Task: estimate the DFT-HSE06 result for Cd5STe4 (space group R3m) (uniaxial strain ∥ [1-100]: -0.8%).
Answer: cell parameter a 4.523 Å, length of lattice vector c 55.83 Å, D_calc 5.530 g/cm3, average nearest-neighbor distance ⟨dNN⟩ 2.745 Å, d_min(Cd–first shell) 2.548 Å and longest center-to-vertex distance in the Cd coordination polyhedron 2.838 Å

Q: What does DFT-r2SCAN give for RbLiBr2 (space group Immm) (+0.75% uniaxial strain along [100])?
A: The cell parameter a is 4.335 Å, the lattice parameter b is 7.519 Å, the length of lattice vector c is 15.53 Å, the D_calc is 3.308 g/cm3, the average nearest-neighbor distance ⟨dNN⟩ is 2.759 Å and the d_min(Br–first shell) is 2.502 Å.

Q: What does DFT-r2SCAN give for rock salt SrS?
A: The cell parameter a is 6.043 Å, the D_calc is 3.602 g/cm3, the average nearest-neighbor distance ⟨dNN⟩ is 3.022 Å and the mean interatomic distance between sulfur and its 6 nearest neighbouring atoms is 3.022 Å.
When it is measured, a = 6.02 Å (cubic) and the density is 3.643 g/cm³.

Task: estimate the DFT-PBEsol result for CsTbS2 (space group P63/mmc).
Answer: cell parameter a 4.054 Å, length of lattice vector c 15.80 Å, D_calc 5.256 g/cm3 and average nearest-neighbor distance ⟨dNN⟩ 2.922 Å
Experimentally, CsTbS2 (P63/mmc) has a = 4.102 Å.

Q: What does DFT-r2SCAN give for PbS (space group P21/m)?
A: The cell parameter a is 5.943 Å, the lattice parameter b is 4.012 Å, the length of lattice vector c is 10.16 Å, the D_calc is 6.559 g/cm3, the average nearest-neighbor distance ⟨dNN⟩ is 2.725 Å and the β angle of the conventional unit cell is 90.16 °.
In the lab, PbS (galena, Fm-3m) shows a density of 7.58 g/cm³.

Q: What does DFT-r2SCAN give for Ti5Ta (space group P-62m)?
A: The cell parameter a is 5.077 Å, the length of lattice vector c is 4.699 Å, the D_calc is 6.653 g/cm3 and the average nearest-neighbor distance ⟨dNN⟩ is 2.892 Å.

Q: What does DFT-r2SCAN give for Mg4ZnSe5 (space group I-4m2)?
A: The cell parameter a is 4.159 Å, the length of lattice vector c is 29.55 Å, the D_calc is 3.623 g/cm3 and the average nearest-neighbor distance ⟨dNN⟩ is 2.543 Å.

Q: What does DFT-HSE06 give for defect chalcopyrite MnGa2S4 ((001) in-plane biaxial strain of -1.5%)?
A: The cell parameter a is 5.428 Å, the length of lattice vector c is 10.45 Å, the D_calc is 3.480 g/cm3, the average nearest-neighbor distance ⟨dNN⟩ is 2.306 Å, the d_min(Ga–first shell) is 2.285 Å and the longest center-to-vertex distance in the Ga coordination polyhedron is 2.287 Å.
As measured, unstrained MnGa2S4 (I-4) has a = 5.46 Å (single crystal, X-ray diffraction). As measured, unstrained MnGa2S4 (α, C2/c) has a density of 3.6 g/cm³ (X-ray density).

Q: What does DFT-PBEsol give for HgPbSe (space group P3m1) (remark: doubtful)?
A: The cell parameter a is 4.299 Å.

Q: What does DFT-r2SCAN give for B8 AlAs ((0001) in-plane biaxial strain of -1.2%)?
A: The cell parameter a is 3.716 Å, the length of lattice vector c is 5.964 Å, the D_calc is 4.746 g/cm3, the average nearest-neighbor distance ⟨dNN⟩ is 2.613 Å, the d_min(Al–first shell) is 2.613 Å and the longest center-to-vertex distance in the Al coordination polyhedron is 2.613 Å.
In the lab, unstrained AlAs (F-43m) shows a density of 3.73 g/cm³ (300 K).

Q: What does DFT-r2SCAN give for Cs2SnCl3Br (space group I4mm)?
A: The cell parameter a is 5.565 Å, the length of lattice vector c is 17.77 Å, the D_calc is 3.443 g/cm3 and the average nearest-neighbor distance ⟨dNN⟩ is 3.024 Å.

Q: What does DFT-r2SCAN give for Hf3In (space group Pm-3n) (at 6 GPa)?
A: The cell parameter a is 5.484 Å, the D_calc is 13.09 g/cm3, the average nearest-neighbor distance ⟨dNN⟩ is 2.823 Å and the ⟨dNN⟩ (Hf site, 14-fold coordination) is 3.187 Å.